DFT results

PBE+D3(BJ) gives MoReS₂Se₂ in P-6m2, No. 187 an E_form of -0.52 eV/atom. PBE gives Ru₂LaNaO₆ in I-42m, No. 121 (+1.6% biaxial strain in the (001) plane) (remark: doubtful) a mean density of states in a window of roughly ±0.2 eV centred on EF of 0.480 states/eV per atom and a near-EF spin polarization of -47.78 %. PBEsol gives tin monocarbide (SnC) in P6₃mc, No. 186 a hole effective mass mh* harmonically averaged over directions of 0.226 m_0. PBE+D3(BJ) predicts that AlAuF₄ in Cmmm, No. 65 has a conduction-band effective mass of 0.78 m_0. PBE gives cubic perovskite monostrontium ruthenate (at 3 GPa) (remark: not the ground state) a computed Eg of 0.00 eV. Experiment gives SrRuO3 (Pnma) at ambient pressure a band gap of 0 eV (a metal, no gap). PBE gives AgHTa2O6 in R3 a hole effective mass mh* harmonically averaged over directions of 3.010 m_0. EAM (force field) gives CuAl3 in P4/mmm a volume per atom of 14.1 Å³/atom. revPBE gives MgBNi₃ in Pm-3m, No. 221 (on the lattice of MgCNi3) a computed Eg of 0.00 eV.